DFT results

| crystal | space group | case | method | remark | result | expt. |
|---|---|---|---|---|---|---|
| Ti2Mn3Al | P63/mmc | (20-21) surface | DFT-r2SCAN | - | surface energy σ 2.0 J m⁻² | - |
| Co7Ge3 | C2/m | - | DFT-r2SCAN | - | shear elastic modulus 73 GPa; E 194 GPa | - |
| (100)-oriented orthorhombic Ag2SnTe2S surface | Cmc2_1 | - | r2SCAN+rVV10 | - | ionization potential 5.1 eV | - |
| monoclinic GdGaO2 | P2_1 | - | DFT-r2SCAN | the magnetic order is undecided | largest site-resolved magnetic moment 6.87 μB; spontaneous magnetization 0.27 T; absolute value of the spin polarization at EF 1 %; magnetic energy difference ΔE = E_other − EFM (lowest-energy other order) -3 meV per magnetic atom | - |
| Fe3Co2Ni | P4/mmm | - | DFT-r2SCAN | - | magnetization M 2.2 μB/atom | - |
| rhombohedral BeCN2 | R-3m | - | G₀W₀@r2SCAN | - | smallest vertical quasi-particle gap at the G₀W₀ level with an r²SCAN reference 6.23 eV; energy difference between the lowest direct and fundamental quasiparticle gaps (G₀W₀, r²SCAN starting point) 1.54 eV | - |
| trigonal Co2PtS3 | P-3m1 | - | r2SCAN+rVV10 | - | average volume per atom 15 Å³/atom | - |
| cubic MnInF3 | P2_13 | - | r2SCAN+U | - | shear elastic modulus 19 GPa; E 52 GPa | - |
| FeRh7Bi16 | P1 | - | r2SCAN+rVV10 | - | theoretical density 11.66 g cm⁻³; E_hull (compound itself excluded from the hull) 40 meV atom⁻¹; cohesion energy 3.76 eV/atom; D(EF) 0.30 per eV per atom | - |
| orthorhombic TaFe2As3 | Pmc2_1 | - | r2SCAN+rVV10 | - | magnetization M 0.0 μB/atom | - |
| (11-20)-oriented rhombohedral Cs4HgCdAsP surface | R3m | - | DFT-r2SCAN | - | surface energy σ 0.2 J m⁻² | - |
| rhombohedral Mo2Be6C5 | R-3m | - | DFT-r2SCAN | - | average volume per atom 8 Å³/atom | - |
| monoclinic Cu2ScAlO4 | C2/m | - | DFT-r2SCAN | - | average volume per atom 11 Å³/atom | - |
| (010)-oriented monoclinic Hf3TiN surface | C2/m | - | DFT-r2SCAN | - | surface energy σ 1.8 J m⁻² | - |
| tetragonal ZrCo4Rh5 | P4/m | double counting: fixed, bands: r2scan, kelvin: 600 | r2SCAN+DMFT at 600 K with a fixed double counting, paramagnetic | - | DMFT-calculated electronic gap of the paramagnet 0.0 eV; maximum single-axis long-lived local moment of the paramagnetic phase from DMFT 0.85 μB; largest equal-time local moment along one axis in DMFT 1.66 μB | - |
| tetragonal MgNb2Si | I4/mcm | - | DFT-r2SCAN | - | computed bandgap energy 0.0 eV | - |
| CaSO4 | P213 | - | DFT-r2SCAN | - | average volume per atom 16 Å³/atom | CaSO4 (Cmcm): volume = 12.63 Å³/atom (diffraction) |
| orthorhombic SiP2N4S | Pmmn | - | r2SCAN+rVV10 | - | average volume per atom 16 Å³/atom | - |
| monoclinic Li2Fe3N3 | Cm | - | DFT-r2SCAN | - | theoretical density 4.66 g cm⁻³; cohesion energy 4.19 eV/atom; D(EF) 0.078 per eV per atom | - |
| cubic LiTa12O12 | Im-3m | - | DFT-r2SCAN | - | theoretical density 13.03 g cm⁻³; E_hull (compound itself excluded from the hull) 104 meV atom⁻¹; cohesion energy 7.32 eV/atom; D(EF) 0.29 per eV per atom | - |
| CaAlSn5 | P-3m1 | - | DFT-r2SCAN | - | theoretical density 5.01 g cm⁻³; E_hull (compound itself excluded from the hull) 26 meV atom⁻¹; cohesion energy 3.35 eV/atom; D(EF) 0.12 per eV per atom | - |
| spherocobaltite (cobalt carbonate) | - | - | r2SCAN+U | - | formation energy -1.5 eV/atom | formation enthalpy = -713 kJ/mol (298 K) |
| tetragonal Ti8Co2CuC8 | I4/mmm | bands: pbesol | PBEsol+Gutzwiller | - | DFT+Gutzwiller mass renormalization 1.19; electronic specific heat coefficient per formula unit (Gutzwiller approximation) 24.9 mJ/(mol K²); Gutzwiller rms local moment √⟨m_z²⟩ at the most magnetic site 1.46 μB | - |
| BiNbSb2Te6 | P1 | - | r2SCAN+rVV10 | - | average volume per atom 32 Å³/atom | - |
| Mg3O2(SeO3) | P-1 | - | r2SCAN+rVV10 | - | average volume per atom 13 Å³/atom | - |
| monoclinic Y5C | C2/m | - | DFT-r2SCAN | the magnetic order is undecided | largest site-resolved magnetic moment 0.15 μB; spontaneous magnetization 0.00 T; absolute value of the spin polarization at EF 0.00 %; magnetic energy difference ΔE = E_other − EFM (lowest-energy other order) -3 meV per magnetic atom | - |
| tetragonal BaIn2AlSn | I4mm | - | DFT-r2SCAN | - | theoretical density 5.86 g cm⁻³; cohesion energy 3.16 eV/atom; D(EF) 0.256 per eV per atom | - |
| cubic NaFe3Ni4Sb4 | P-43m | - | DFT-r2SCAN | - | largest site-resolved magnetic moment 3.35 μB; spontaneous magnetization 0.70 T; absolute value of the spin polarization at EF 21 %; magnetic energy difference ΔE = E_other − EFM (lowest-energy other order) 13 meV per magnetic atom | - |
| (110)-oriented tetragonal MgZn2BeTe4 surface | I-4 | - | DFT-r2SCAN | - | surface energy σ 0.3 J m⁻² | - |
| trigonal Y9ScB14O3 | P3m1 | - | DFT-r2SCAN | - | average volume per atom 12 Å³/atom | - |
| tetragonal ScNb3Fe3CoAl16 | P4mm | double counting: fixed, bands: pbesol, kelvin: 600 | PBEsol+DMFT at 600 K with a fixed double counting | - | share of the density of states projected onto magnetic ions at the poorer gap edge in dynamical mean-field theory (0 if there is no gap or a wide band sets it) 0.00 % | - |
| orthorhombic NaCr3Se5 | Cmcm | - | DFT-r2SCAN | - | largest site-resolved magnetic moment 3.09 μB; spontaneous magnetization 0.57 T; absolute value of the spin polarization at EF 100 %; magnetic energy difference ΔE = E_other − EFM (lowest-energy other order) 31 meV per magnetic atom | - |